{"formula": "B-type Y2O3", "case": "ε_[100] = +1.5%, uniaxial", "xc": "hybrid DFT (HSE06)", "unit-cell parameter a [angstrom]": 14.14, "unit cell dimension b [angstrom]": 3.461, "lattice parameter c [angstrom]": 8.576, "density [g/cm^3]": 5.451, "mean nearest-neighbour (NN) spacing [angstrom]": 2.232, "minimum first-shell coordination distance d_min of Y [angstrom]": 2.193, "experimental value": "Y2O3 (C2/m): a = 13.892, b = 3.494, c = 8.614 Å (synchrotron powder XRD, on the paper's own axes); unstrained Y2O3 (monoclinic, C2/m): density = 5.43 g/cm³"}
{"formula": "SnGeSi2O8", "sg": "C2/m, monoclinic", "xc": "DFT (r2SCAN)", "unit-cell parameter a [angstrom]": 8.732, "unit cell dimension b [angstrom]": 5.733, "lattice parameter c [angstrom]": 4.395, "density [g/cm^3]": 5.669, "mean nearest-neighbour (NN) spacing [angstrom]": 1.818, "conventional unit-cell parameter β [degrees]": 91.41}
{"formula": "Rb2HOBr", "sg": "P21/m", "case": "-1% uniaxial strain along [001]", "xc": "DFT (r2SCAN)", "unit-cell parameter a [angstrom]": 6.964, "unit cell dimension b [angstrom]": 4.494, "lattice parameter c [angstrom]": 8.837, "density [g/cm^3]": 3.382, "mean nearest-neighbour (NN) spacing [angstrom]": 2.143, "minimum first-shell coordination distance d_min of Br [angstrom]": 3.189, "experimental value": "Rb2HOBr (P21/m): a = 6.918, b = 4.483, c = 8.85 Å (single crystal, single-crystal X-ray diffraction, on the paper's own axes)"}
{"formula": "ZrPd2O6", "sg": "P-31m, trigonal", "case": "ε_[1-100] = +0.5%, uniaxial", "xc": "DFT (r2SCAN)", "unit-cell parameter a [angstrom]": 5.110, "lattice parameter c [angstrom]": 4.516, "density [g/cm^3]": 6.524, "mean nearest-neighbour (NN) spacing [angstrom]": 2.003, "minimum first-shell coordination distance d_min of Pd [angstrom]": 1.989, "longest Pd–X distance (X = first-shell neighbor) [angstrom]": 1.991}
{"formula": "Hf5BN4", "sg": "I4/m, tetragonal", "case": "pressurized to 3 GPa", "xc": "DFT (r2SCAN)", "unit-cell parameter a [angstrom]": 7.234, "lattice parameter c [angstrom]": 4.548, "density [g/cm^3]": 13.39, "mean nearest-neighbour (NN) spacing [angstrom]": 2.260, "minimum first-shell coordination distance d_min of N [angstrom]": 2.257, "longest N–X distance (X = first-shell neighbor) [angstrom]": 2.306}
{"formula": "Zr2ZnIn", "sg": "I4/mmm", "xc": "DFT (r2SCAN)", "unit-cell parameter a [angstrom]": 4.386, "lattice parameter c [angstrom]": 8.398, "density [g/cm^3]": 7.455, "mean nearest-neighbour (NN) spacing [angstrom]": 3.036}
{"formula": "GaIn2BP4", "sg": "Pm, monoclinic", "xc": "DFT (r2SCAN)", "unit-cell parameter a [angstrom]": 5.484, "unit cell dimension b [angstrom]": 3.805, "lattice parameter c [angstrom]": 7.761, "density [g/cm^3]": 4.451, "mean nearest-neighbour (NN) spacing [angstrom]": 2.226, "conventional unit-cell parameter β [degrees]": 90.03}
{"formula": "In4NAs3", "sg": "R3m", "xc": "DFT (r2SCAN)", "unit-cell parameter a [angstrom]": 4.128, "lattice parameter c [angstrom]": 40.74, "density [g/cm^3]": 5.783, "mean nearest-neighbour (NN) spacing [angstrom]": 2.462, "minimum first-shell coordination distance d_min of As [angstrom]": 2.581, "longest As–X distance (X = first-shell neighbor) [angstrom]": 2.642}
{"formula": "HfIn2", "sg": "P4/mmm, tetragonal", "xc": "DFT (r2SCAN)", "unit-cell parameter a [angstrom]": 3.110, "lattice parameter c [angstrom]": 7.282, "density [g/cm^3]": 9.622, "mean nearest-neighbour (NN) spacing [angstrom]": 2.949, "average bond length from Hf to its 12 closest atoms [angstrom]": 3.114}
{"formula": "Cs2LiYI6", "sg": "Fm-3m, cubic", "xc": "hybrid DFT (HSE06)", "unit-cell parameter a [angstrom]": 12.03, "density [g/cm^3]": 4.280, "mean nearest-neighbour (NN) spacing [angstrom]": 3.255}
{"formula": "Mn6GaSn2Si3", "sg": "Cmmm, orthorhombic", "case": "pressurized to 16 GPa", "xc": "DFT (PBEsol)", "unit-cell parameter a [angstrom]": 3.968, "unit cell dimension b [angstrom]": 11.86, "lattice parameter c [angstrom]": 5.948, "density [g/cm^3]": 8.553, "mean nearest-neighbour (NN) spacing [angstrom]": 2.396, "minimum first-shell coordination distance d_min of Mn [angstrom]": 2.333}
{"formula": "beta-Ga2O3", "case": "ε_biax = -1% in the (001) plane", "xc": "DFT (r2SCAN)", "unit-cell parameter a [angstrom]": 12.13, "unit cell dimension b [angstrom]": 3.009, "lattice parameter c [angstrom]": 5.844, "density [g/cm^3]": 6.007, "mean nearest-neighbour (NN) spacing [angstrom]": 1.856, "minimum first-shell coordination distance d_min of O [angstrom]": 1.831, "experimental value": "Ga2O3 (beta (monoclinic), C2/m): a = 12.214, b = 3.037, c = 5.798 Å (on the paper's own axes); unstrained Ga2O3 (beta, C2/m): density = 5.88 g/cm³"}
{"formula": "BeZnSe2", "sg": "Pmn21", "xc": "DFT (r2SCAN)", "unit-cell parameter a [angstrom]": 3.817, "unit cell dimension b [angstrom]": 7.676, "lattice parameter c [angstrom]": 5.411, "density [g/cm^3]": 4.867, "mean nearest-neighbour (NN) spacing [angstrom]": 2.281, "average bond length from Zn to its 4 closest atoms [angstrom]": 2.433}
{"formula": "Ba2CaWO6", "sg": "C2/m", "xc": "DFT (r2SCAN)", "unit-cell parameter a [angstrom]": 10.28, "unit cell dimension b [angstrom]": 5.933, "lattice parameter c [angstrom]": 5.962, "density [g/cm^3]": 6.656, "mean nearest-neighbour (NN) spacing [angstrom]": 2.131, "conventional unit-cell parameter β [degrees]": 125.3}
{"formula": "AlB4N3P2", "sg": "R3m", "case": "-2% biaxial strain in the (0001) plane", "xc": "DFT (r2SCAN)", "unit-cell parameter a [angstrom]": 2.902, "lattice parameter c [angstrom]": 36.27, "density [g/cm^3]": 3.281, "mean nearest-neighbour (NN) spacing [angstrom]": 1.704, "minimum first-shell coordination distance d_min of B [angstrom]": 1.542, "longest B–X distance (X = first-shell neighbor) [angstrom]": 1.958}
{"formula": "La2GaAl2Ge", "sg": "P-6m2, hexagonal", "case": "ε_biax = +1% in the (0001) plane", "xc": "DFT (r2SCAN)", "unit-cell parameter a [angstrom]": 4.362, "lattice parameter c [angstrom]": 8.894, "density [g/cm^3]": 5.371, "mean nearest-neighbour (NN) spacing [angstrom]": 2.799, "minimum first-shell coordination distance d_min of Ga [angstrom]": 2.519, "longest Ga–X distance (X = first-shell neighbor) [angstrom]": 2.519}
{"formula": "BaSrAgBi", "sg": "F-43m", "case": "+1.5% biaxial strain in the (111) plane", "xc": "hybrid DFT (HSE06)", "unit-cell parameter a [angstrom]": 8.317, "density [g/cm^3]": 6.257, "mean nearest-neighbour (NN) spacing [angstrom]": 3.532, "minimum first-shell coordination distance d_min of Ag [angstrom]": 3.516, "longest Ag–X distance (X = first-shell neighbor) [angstrom]": 3.630, "ε_zz (z normal to the (111) plane) [%]": -0.992}
{"formula": "Al2ZrO5", "sg": "Cmcm, orthorhombic", "case": "ε_biax = +1% in the (001) plane", "xc": "DFT (r2SCAN)", "unit-cell parameter a [angstrom]": 3.669, "unit cell dimension b [angstrom]": 9.631, "lattice parameter c [angstrom]": 10.19, "density [g/cm^3]": 4.155, "mean nearest-neighbour (NN) spacing [angstrom]": 1.894, "minimum first-shell coordination distance d_min of O [angstrom]": 1.825}
{"formula": "LaAg2Al2", "sg": "I4/mmm, tetragonal", "case": "ε_[110] = +3%, uniaxial", "xc": "DFT (r2SCAN)", "unit-cell parameter a [angstrom]": 4.585, "lattice parameter c [angstrom]": 10.34, "density [g/cm^3]": 6.250, "mean nearest-neighbour (NN) spacing [angstrom]": 2.766, "minimum first-shell coordination distance d_min of La [angstrom]": 3.429, "longest La–X distance (X = first-shell neighbor) [angstrom]": 3.542}
{"formula": "Mn6N", "sg": "P-31m, trigonal", "case": "ε_biax = -1.6% in the (0001) plane", "xc": "DFT (r2SCAN)", "unit-cell parameter a [angstrom]": 4.346, "lattice parameter c [angstrom]": 4.120, "density [g/cm^3]": 8.468, "mean nearest-neighbour (NN) spacing [angstrom]": 1.847, "minimum first-shell coordination distance d_min of N [angstrom]": 1.847, "longest N–X distance (X = first-shell neighbor) [angstrom]": 1.847}
{"formula": "CdI2-type SiS2", "xc": "r2SCAN+rVV10", "unit-cell parameter a [angstrom]": 3.280, "lattice parameter c [angstrom]": 5.876, "density [g/cm^3]": 2.797, "mean nearest-neighbour (NN) spacing [angstrom]": 2.304, "minimum first-shell coordination distance d_min of S [angstrom]": 2.304, "longest S–X distance (X = first-shell neighbor) [angstrom]": 2.304, "experimental value": "SiS2 (orthorhombic, Ibam): density = 2.04 g/cm³"}
{"formula": "MnNi", "sg": "Pmmn", "xc": "DFT (PBEsol)", "unit-cell parameter a [angstrom]": 2.443, "unit cell dimension b [angstrom]": 3.898, "lattice parameter c [angstrom]": 4.314, "density [g/cm^3]": 9.187, "mean nearest-neighbour (NN) spacing [angstrom]": 2.411, "average bond length from Ni to its 12 closest atoms [angstrom]": 2.439}
{"formula": "Ti2RhPtGa2", "sg": "P-6m2, hexagonal", "case": "ε_biax = +0.8% in the (0001) plane", "xc": "DFT (r2SCAN)", "unit-cell parameter a [angstrom]": 4.423, "lattice parameter c [angstrom]": 5.297, "density [g/cm^3]": 9.865, "mean nearest-neighbour (NN) spacing [angstrom]": 2.562, "minimum first-shell coordination distance d_min of Ti [angstrom]": 2.579, "longest Ti–X distance (X = first-shell neighbor) [angstrom]": 2.893}
{"formula": "Nb5Ag", "sg": "Cmmm, orthorhombic", "case": "ε_[100] = -1.5%, uniaxial", "xc": "DFT (r2SCAN)", "unit-cell parameter a [angstrom]": 4.617, "unit cell dimension b [angstrom]": 13.59, "lattice parameter c [angstrom]": 3.396, "density [g/cm^3]": 8.920, "mean nearest-neighbour (NN) spacing [angstrom]": 2.807, "minimum first-shell coordination distance d_min of Nb [angstrom]": 2.784}